Simulation summary

formula & space group & case & functional & remark & result & expt. \\
\hline
MoO₂Br₂ & - & two-dimensional crystal, biaxial strain ε∥ = +1% & DFT (PBEsol) & - & EA 5.49 eV & - \\
SbVSe₄ & P6₃/mmc, no. 194 & - & PBE+D3(BJ) & - & magnetization M 0.18 μ_B/atom & - \\
PdPtSi₂ & Cc, no. 9 & - & DFT-LDA & - & atomic volume 14.5 Å3/atom & - \\
Ga3Al4PAs6 & Cm & - & AM05 & - & average electron effective mass 0.08 m_0 & - \\
GeSiCSn & Pmn2₁, no. 31 & under uniaxial strain of +2% in the [001] direction, other dimensions fixed & HSE06 hybrid DFT & - & computed band gap Eg 0.63 eV & - \\
Hf₇Sr & Pmm2, no. 25 & (001) in-plane biaxial strain of +2.25%, no out-of-plane cell relaxation & BLYP & - & density of states N(E) averaged over approximately EF ± 0.2 eV 0.986 states/eV per atom; energy relative to the unstrained structure 13.59 meV per atom; ⟨σ∥⟩ (tension positive) 3.781 GPa & - \\
Nb₃HfSe₅O₃ & Pmm2, no. 25 & - & DFT (PBEsol) & - & formation enthalpy -1.45 eV atom⁻¹ & - \\
SnSc₂SrO₆ & R32, no. 155 & - & GLLB-SC & - & computed band gap Eg 3.24 eV & - \\
NiRuSi₄ & R3̄m, no. 166 & - & DFT (PBE) & - & atomic volume 14.3 Å3/atom & - \\
MgSnO2 & P4mm & - & rev-vdW-DF2 & doubtful & hole effective mass (harmonic mean over directions) 2.652 m_0 & - \\
Mg₂SiO₄ & P3̄m1, no. 164 & - & HSE06@PBE & - & computed band gap Eg 6.60 eV & Mg2SiO4 (forsterite, Pnma): band gap = 8.8 eV (298 K, approximate value) \\
ordered Zr₀.₅Ti₀.₅O₂ & Pc, no. 7 & - & DFT (PBE) & - & computed band gap Eg 2.84 eV & Zr0.5Ti0.5O2 (alloy, Pbcn): band gap = 3.65 eV (diffuse reflectance at room temperature) \\
MnPtTe2 & P-3m1 & -0.75% uniaxial strain along [11-20] & DFT (PBE) & - & magnetization M 0.00 μ_B/atom & - \\
Al5NP4 & Imm2 & - & SCAN & - & computed Eg^dir 0.923 eV & - \\
SnO & Pmn2₁, no. 31 & +1% [001] uniaxial strain & PBEsol+D3(BJ) & - & computed band gap Eg 1.22 eV & unstrained SnO (P4/nmm): band gap = 0.7 eV \\
Ga6AlN7 & C2/m & +1% biaxial strain in the (100) plane & DFT (PBE) & - & energy relative to the unstrained structure 2.100 meV per atom; ⟨σ∥⟩ (tension positive) 3.448 GPa & - \\